First-principles data

Compound, Symmetry, System, Method, Remark, Result, expt.
GaOF, P41212, -, DFT-r2SCAN, without LO-TO splitting, highest-frequency Γ mode without LO–TO splitting 785 cm⁻¹, -
Sn3P4O14, "P21/c, No. 14", -, DFT-r2SCAN, without LO-TO splitting, highest-frequency Γ mode without LO–TO splitting 1183 cm⁻¹, -
CaMnSiO4, Pnma, -, r2SCAN+U, -, "RMS atomic displacement (Si, a axis, 298 K) 0.073 angstrom; rms displacement of Si along the b axis at 298 K 0.070 angstrom; square root of the c-axis mean-square displacement (MSD) of Si at 298 K 0.061 angstrom; RMS atomic displacement (O, a axis, 298 K) 0.089 angstrom; rms displacement of O along the b axis at 298 K 0.084 angstrom; square root of the c-axis mean-square displacement (MSD) of O at 298 K 0.079 angstrom", -
calcium zinc nitride CaZn2N2, "P-3m1, No. 164", at T = 600 K, DFT-r2SCAN, -, wavenumber below which modes carry 50% of the heat in a polycrystal with 100 nm grains 108 cm⁻¹; wavenumber below which modes carry 90% of the heat in a polycrystal with 100 nm grains 259 cm⁻¹, -
silver palladium scandium oxide Ag3PdSc3O8, "C2/m, No. 12", -, DFT-r2SCAN, -, optical dielectric constant 5.52; ε_ionic 6.70; RI 2.35; birefringence 0.181; below-bandgap Fresnel reflectance 0.162; electronic polarizability αe 30.6 Å³ per formula unit, -
indium aluminum tin fluoride InAlSnF6, "Cm, No. 8", -, r2SCAN+rVV10 and r2SCAN, signs depend on the cell's orientation, e31 -0.34 C/m²; e32 -0.35 C/m²; e33 -0.44 C/m²; e35 0.11 C/m², -
barium zirconate (BaZrO3), "I4/mcm, No. 140", -, DFT-r2SCAN, -, largest phonon frequency in the Brillouin zone 799 cm⁻¹; centroid of the phonon DOS 279 cm⁻¹; θD (from mean phonon frequency) 536 K; largest phonon band gap 148 cm⁻¹; vibrational zero-point energy 51.9 meV atom⁻¹; specific heat at constant volume at 298 K 0.377 J/g·K, "BaZrO3 (Pm-3m): Debye temperature = 544 K (from elastic constants, ultrasonic pulse echo)"
MgSrBaAsP, "Cmc21, No. 36", -, r2SCAN and r2SCAN+rVV10, signs depend on the cell's orientation, clamped-ion electro-optic coefficient r33 1.48 pm/V; clamped-ion electro-optic coefficient r42 -0.52 pm/V; clamped-ion electro-optic coefficient r23 -0.52 pm/V; clamped-ion electro-optic coefficient r13 -0.12 pm/V; clamped-ion electro-optic coefficient r51 -0.12 pm/V, -
AgV3O8, P21/m, holes, r2SCAN + spin-orbit coupling, "The undoped crystal's own electrons and holes change the coefficient by 10 μV/K or more up to 10¹⁸ per cm³ at 600 K and up to 10²⁰ at 900 K, and the second set's often at heavier doping and lower temperature too. Those values, of which some even have their sign reversed, hang on the gap, and on giving electrons and holes the same relaxation time. r2SCAN usually makes a gap too narrow. HSE06 gives these bands a gap of 2.04 eV; The holes are so heavy that they may hop rather than move in bands, which the calculation assumes", thermoelectric power (TEP) at 300 K with doping of 1e+18 per cubic centimetre 766 uV/K; thermoelectric power (TEP) at 300 K with doping of 1e+19 per cubic centimetre 568 uV/K; thermoelectric power (TEP) at 300 K with doping of 1e+20 per cubic centimetre 369 uV/K; thermoelectric power (TEP) at 300 K with doping of 1e+21 per cubic centimetre 170 uV/K, -
BaTeS3, "Pnma, No. 62", at T = 300 K, r2SCAN+rVV10, -, lattice heat conductivity 0.74 W m-1 K-1; isotopically pure κph 0.75 W m-1 K-1; lattice thermal conductivity at a grain size of 100 nm 0.64 W m-1 K-1; phonon thermal diffusivity Dph 0.54 mm²/s; isochoric heat capacity per unit volume 1.37 MJ/(m³ K); heat-capacity-weighted anharmonic phonon linewidth as a percentage of frequency 5.8, -
LiSrBi intermetallic, "Pnma, No. 62", -, r2SCAN and r2SCAN+rVV10, -, frequency of the highest polar LO mode 331 cm⁻¹, -
YPt2Sn intermetallic, "P63/mmc, No. 194", -, DFT-r2SCAN, -, √⟨u²⟩ per Cartesian component for Y at 0 K 0.038 angstrom; √⟨u²⟩ per Cartesian component for Pt at 0 K 0.032 angstrom; √⟨u²⟩ per Cartesian component for Sn at 0 K 0.036 angstrom, -
rutile titanium dioxide, "P42/mnm, No. 136", valence-band holes, HSE06 + spin-orbit coupling, -, thermoelectric power (TEP) at 300 K with doping of 1e+18 per cubic centimetre 597 uV/K; thermoelectric power (TEP) at 300 K with doping of 1e+19 per cubic centimetre 399 uV/K; thermoelectric power (TEP) at 300 K with doping of 1e+20 per cubic centimetre 206 uV/K; thermoelectric power (TEP) at 300 K with doping of 1e+21 per cubic centimetre 56 uV/K, -
barium zinc antimonide BaZn2Sb2, "Pnma, No. 62", -, r2SCAN+rVV10, -, √⟨u²⟩ per Cartesian component for Ba at 298 K 0.121 angstrom; √⟨u²⟩ per Cartesian component for Zn at 298 K 0.123 angstrom; √⟨u²⟩ per Cartesian component for Sb at 298 K 0.107 angstrom, -
barium strontium zirconium oxide BaSr3Zr4O12, "Pm, No. 6", -, DFT-r2SCAN, -, Fröhlich coupling constant α for electrons 2.53; electron polaron binding energy 188 meV; polaronic electron mass 1.2 mₑ; averaged LO-phonon energy ELO 72 meV, -
SrLiB3S6, "Cc, No. 9", -, DFT-r2SCAN, -, E_hull 0.0 meV atom⁻¹; cohesive energy per atom 4.65 eV/atom; crystal density 2.28 g/cm³, -
ordered Ga0.8Al0.2Sb, "R3m, No. 160", electrons in the conduction band, HSE06 + spin-orbit coupling, -, "max. power factor/τ (Seebeck magnitude ≥ 100 μV/K, T = 600 K) 33 ×10¹⁰ W/(m K² s); max. power factor/τ (Seebeck magnitude ≥ 100 μV/K, T = 900 K) 70 ×10¹⁰ W/(m K² s)", -
Mg2SnGeN4, Pmn21, at 600 K, DFT-r2SCAN, -, wavenumber below which modes carry 50% of the heat in a polycrystal with 100 nm grains 107 cm⁻¹; wavenumber below which modes carry 90% of the heat in a polycrystal with 100 nm grains 291 cm⁻¹, -
FeLiSi2O6 clinopyroxene, "P21/c, No. 14", -, r2SCAN+U, -, average phonon frequency of the Li atoms 324 cm⁻¹; average phonon frequency of the Fe atoms 256 cm⁻¹; average phonon frequency of the Si atoms 590 cm⁻¹; average phonon frequency of the O atoms 512 cm⁻¹, -
Y211 (BaY2CuO5), "Pnma, No. 62", at T = 600 K, DFT-r2SCAN, -, κL along a in a single 100 nm grain 1.8 W m-1 K-1; κL along b in a single 100 nm grain 2.3 W m-1 K-1; lattice thermal conductivity along the c axis within a single 100 nm grain 1.6 W m-1 K-1, -
bismuth indium sulfide BiIn2S4, "Imma, No. 74", electrons in the conduction band, HSE06 + spin-orbit coupling, -, thermoelectric power (TEP) at 900 K with doping of 1e+18 per cubic centimetre -11 uV/K; thermoelectric power (TEP) at 900 K with doping of 1e+19 per cubic centimetre -11 uV/K; thermoelectric power (TEP) at 900 K with doping of 1e+20 per cubic centimetre -11 uV/K; thermoelectric power (TEP) at 900 K with doping of 1e+21 per cubic centimetre -8 uV/K, -
LaOSe, "Cmce, No. 64", -, r2SCAN + spin-orbit coupling, "The undoped crystal's own electrons and holes change the coefficient by 10 μV/K or more up to 10¹⁹ per cm³ at 900 K, and the second set's often at heavier doping and lower temperature too. Those values hang on the gap, and on giving electrons and holes the same relaxation time. r2SCAN usually makes a gap too narrow. HSE06 gives these bands a gap of 1.38 eV", "Seebeck coefficient S (undoped, DOS scattering, 600 K) 606 uV/K; Seebeck coefficient S (undoped, DOS scattering, 900 K) 396 uV/K", -
SnMnLaSrO6, "P1, No. 1", -, r2SCAN+U and HSE06, -, frequency of the highest polar LO mode 720 cm⁻¹, -
copper rhodium tin selenide CuRhSnSe4, "Imma, No. 74", at T = 600 K, DFT-r2SCAN, -, median free path ℓ of the phonons that carry heat 43 nm; median group velocity vg of the heat carriers 2.2 km/s; median relaxation time of heat-carrying phonons 17 ps, -